Simulation summary

compound; space group; measured; theory; calculated band gap Eg [eV]
MgGa2Se4; P-42m; MgGa2Se4 (defect chalcopyrite-like, tetragonal, I-4): band gap = 2.96 eV (powder, 300 K, UV-Vis-NIR diffuse reflectance); HSE; 2.2